Ge3Si (space group P-4m2) (-3% biaxial strain in the (001) plane) was studied in PBE0, where its calculated minimum direct band gap equals 1.927 eV.
YNiSb (space group F-43m) (under 1 GPa pressure) was studied in DFT (PBEsol), where its calculated minimum direct band gap equals 1.283 eV.
wurtzite GaN (under 3 GPa pressure) was studied in r2SCAN meta-GGA, where its calculated minimum direct band gap equals 2.406 eV. In experiments on GaN (2H, P63mc) at ambient pressure, the band gap is 3.39 eV (300 K).
Within HSE06@PBE, 2H-SiC is found to have a calculated minimum direct band gap of 5.075 eV. In experiments on SiC (3C, F-43m), the smallest direct gap is 6.0 eV (298 K).
CsK2Sb (space group Fm-3m) (at 4.5 GPa) was studied in GLLB-SC, where its calculated minimum direct band gap equals 3.237 eV. Experimentally, CsK2Sb (cubic, Fm-3m) has a band gap of 1.0 eV (p-type photocathode).
AlB2N2P (space group I-4m2) was studied in DFT (PBE), where its calculated minimum direct band gap equals 1.247 eV.
Within HSE06@PBE, alpha-cristobalite SiO2 (under 6 GPa pressure) is found to have a calculated minimum direct band gap of 7.821 eV. When SiO2 (P42/mnm) at ambient pressure is measured, the optical gap is 8.75 eV (single crystal, 290 K, optical absorption threshold).
Within DFT (PBE), zinc-blende CdSe (space group F-43m) is found to have a calculated minimum direct band gap of 0.473 eV. In the lab, CdSe (F-43m) shows a band gap of 1.7 eV (zincblende, 300 K).
Within GW (G0W0 from PBE), zinc-blende GaAs (under 3 GPa pressure) is found to have a calculated minimum direct band gap of 1.563 eV. In experiments on GaAs (sphalerite, F-43m) at ambient pressure, the band gap is 1.43 eV (at Γ).
InI (space group Cmcm) was studied in GW (G0W0 from PBEsol), where its calculated minimum direct band gap equals 1.570 eV.
NaNCO (space group R3m) was studied in mBJ, where its calculated minimum direct band gap equals 7.632 eV.
Within GW (G0W0 from PBE), zinc-blende BeSe (space group F-43m) (-0.75% equibiaxial strain in (001)) is found to have a calculated minimum direct band gap of 5.789 eV. In the lab, unstrained BeSe (zincblende, F-43m) shows a smallest direct gap of 5.5 eV (direct gap at zone centre).
fluorite CdF2 (space group Fm-3m) was studied in DFT (PBEsol), where its calculated minimum direct band gap equals 3.375 eV. Measurements on it find a smallest direct gap of 8.7 eV.
Within GW (G0W0 from PBE), zinc-blende SnC (space group F-43m) is found to have a calculated minimum direct band gap of 1.302 eV.
Within revPBE, ordered AlP0.75As0.25 (space group R3m) is found to have a calculated minimum direct band gap of 2.308 eV.
Within GW (G0W0 from PBEsol), ordered In0.5Sc0.5N (space group P3m1) is found to have a calculated minimum direct band gap of 2.246 eV.
rock-salt NaF (space group Fm-3m) (-1% uniaxial strain along [111]) was studied in DFT (PBE), where its calculated minimum direct band gap equals 6.118 eV. In the lab, unstrained NaF (NaCl structure, Fm-3m) shows a band gap of 11.6 eV.
Ag2PtCl6 (space group Fm-3m) was studied in HSE06@PBE, where its calculated minimum direct band gap equals 2.736 eV.
HgBr2 (space group R-3m) was studied in PBE+D3(BJ), where its calculated minimum direct band gap equals 1.676 eV. Experiment gives HgBr2 (Cmc21) a band gap of 3.3 eV.
Within mBJ, BAl2P3 (space group I-4m2) is found to have a calculated minimum direct band gap of 1.766 eV.
Within TPSS, w-AlN ([11-20] axis strained uniaxially by +0.75%) is found to have a calculated minimum direct band gap of 4.092 eV. Measurements on unstrained AlN (wurtzite, P63mc) find a band gap of 6.2 eV (298 K).
hexagonal Li3Sb (space group P63/mmc) was studied in HSE06 hybrid DFT, where its calculated minimum direct band gap equals 2.489 eV. Experiment gives Li3Sb (Fm-3m) a smallest direct gap of 3.1 eV (film, optical).
Within DFT (PBEsol), YAl2N3 (space group P-3m1) is found to have a calculated minimum direct band gap of 1.333 eV.
Within TASK, GeSi3 (space group P3m1) (-3% biaxial strain in the (0001) plane) is found to have a calculated minimum direct band gap of 1.595 eV.
Within GW (G0W0 from PBE), rock-salt CaO (space group Fm-3m) (+1.6% axial strain along [111] at fixed cross-section) is found to have a calculated minimum direct band gap of 6.369 eV. Experiment gives unstrained CaO (NaCl type, Fm-3m) a smallest direct gap of 6.88 eV (single crystal, 2 K, direct gap at X point).
antifluorite Li2S (space group Fm-3m) (+3% shear, axes [110] and [001]) was studied in HSE06 hybrid DFT, where its calculated minimum direct band gap equals 5.386 eV.
Within DFT (PBEsol), NaCl-type CaS (-1.6% equibiaxial strain in (111)) is found to have a calculated minimum direct band gap of 2.889 eV. In experiments on unstrained CaS (NaCl structure, Fm-3m), the smallest direct gap is 5.34 eV (2 K, at X).
CuGaSe2 (space group R-3m) was studied in DFT (PBEsol) (remark: doubtful: the gap is so narrow that the bands may be crossed or inverted), where its calculated minimum direct band gap equals 0.408 eV. Experiment gives CuGaSe2 (chalcopyrite, I-42d) a band gap of 1.63 eV (298 K).
HgF2 (space group Fm-3m) was studied in HSE06@PBE, where its calculated minimum direct band gap equals 2.969 eV.
zinc-blende AlAs (space group F-43m) (+3% uniaxial strain along [110]) was studied in HSE06@PBE, where its calculated minimum direct band gap equals 2.532 eV. In experiments on unstrained AlAs (zinc blende, F-43m), the smallest direct gap is 3.03 eV (300 K).
c-BAs (under 2.5 GPa pressure) was studied in HSE06@PBE, where its calculated minimum direct band gap equals 4.119 eV. In the lab, BAs (F-43m) at ambient pressure shows a smallest direct gap of 4.12 eV (298 K, ellipsometry).
wurtzite ZnO (biaxially strained by +1.6% in the (0001) plane, cell otherwise fixed) was studied in PBE0@PBE, where its calculated minimum direct band gap equals 3.224 eV. In the lab, unstrained ZnO (wurtzite, P63mc) shows a band gap of 3.4 eV (300 K).